Calculated properties

gamma-Ni₂SiO₄, -1.5% biaxial strain in the (111) plane; rigid-ion Morse (force field); cell volume per atom: 9.3 A^3/atom [experiment: unstrained Ni2SiO4 (Fd-3m): volume = 9.30 Å³/atom (293 K, diffraction)]
rhombohedral In₄AlAsBi₄ (No. 160); PBEsol; cell volume per atom: 34.7 A^3/atom
tetragonal Ca₄BiSe₂I (No. 139); r2SCAN; cell volume per atom: 30.3 A^3/atom
tetragonal Ni₄PdPt₃ (No. 139); r²SCAN+rVV10; cell volume per atom: 12.9 A^3/atom
rhombohedral LaH₂Br (No. 166), at 3 GPa; rVV10; cell volume per atom: 17.6 A^3/atom
OsSbS (P21/c); PBEsol; cell volume per atom: 18.4 A^3/atom
tetragonal SnSe (No. 87); optPBE-vdW; cell volume per atom: 34.9 A^3/atom [experiment: SnSe (Fm-3m): volume = 27.27 Å³/atom (diffraction)]
rhombohedral HgPb₃Se₃Te (No. 160), at 6 GPa; r2SCAN; cell volume per atom: 25.3 A^3/atom
orthorhombic V₄NiPd (No. 65), +1.5% biaxial strain in the (001) plane; r2SCAN; cell volume per atom: 13.0 A^3/atom
trigonal BaCa₂Sb₂ (No. 164); PBEsol; cell volume per atom: 37.6 A^3/atom
monoclinic GaAlInBP₄ (No. 6); PET-OMat-S+D3(BJ) (machine-learned potential); cell volume per atom: 18.7 A^3/atom
orthorhombic GaAl₂BP₄ (No. 38); PET-OMAD-S (machine-learned potential); cell volume per atom: 18.0 A^3/atom
HfSn2S3Se3 (R3); HSE06+D3(BJ); cell volume per atom: 23.3 A^3/atom
monoclinic Hg₂Pb₂AsP₂Sb (No. 5); HSE06; cell volume per atom: 29.8 A^3/atom
InAl3P2Sb2 (R3m), +1.5% biaxial strain in the (0001) plane; r²SCAN+D4+SOC; cell volume per atom: 26.4 A^3/atom
hexagonal PbTe (No. 194), +0.8% uniaxial strain along [11-20]; MS2; cell volume per atom: 34.1 A^3/atom [experiment: unstrained PbTe (Fm-3m): volume = 33.60 Å³/atom (diffraction)]
beta-Ta₂N; LDA; cell volume per atom: 12.9 A^3/atom
FeRh3Al2 (P4/mmm); r2SCAN; cell volume per atom: 13.3 A^3/atom
hexagonal LaZnSi (No. 187); r²SCAN+rVV10; cell volume per atom: 22.4 A^3/atom
tetragonal InScCu₂O₂Te₂ (No. 99), at 15 GPa; PET-OMat-S (machine-learned potential); cell volume per atom: 15.4 A^3/atom
tetragonal TiWSi (No. 129); optB88-vdW; cell volume per atom: 15.9 A^3/atom
orthorhombic Ca₂VO₃ (No. 71), -1.6% uniaxial strain along [010]; PBEsol; cell volume per atom: 11.7 A^3/atom
monoclinic V₂CGe (No. 12); r2SCAN; cell volume per atom: 12.0 A^3/atom
orthorhombic ZrAgZnIn (No. 35); PBEsol; cell volume per atom: 18.3 A^3/atom
tetragonal AuCu₂In (No. 119); r2SCAN; cell volume per atom: 15.4 A^3/atom
hexagonal Au₃Al (No. 194); SevenNet-0 (machine-learned potential); cell volume per atom: 17.3 A^3/atom
Sn4PbSe5 (I4/m), at 4 GPa; LDA; cell volume per atom: 24.5 A^3/atom
rhombohedral V₆Mo (No. 148), +3% biaxial strain in the (0001) plane; r2SCAN; cell volume per atom: 13.8 A^3/atom
MnGe4 (Im-3m); MACE-MPA-0 (machine-learned potential); cell volume per atom: 18.6 A^3/atom
cubic CaMg₃ (No. 225); MS-B86bl; cell volume per atom: 27.1 A^3/atom
monoclinic RbCs₂K₂F₅ (No. 12); HSE06; cell volume per atom: 23.5 A^3/atom
trigonal Ca₂In₂S₅ (No. 164), +0.8% biaxial strain in the (0001) plane; r²SCAN+D3(BJ)-ATM; cell volume per atom: 25.2 A^3/atom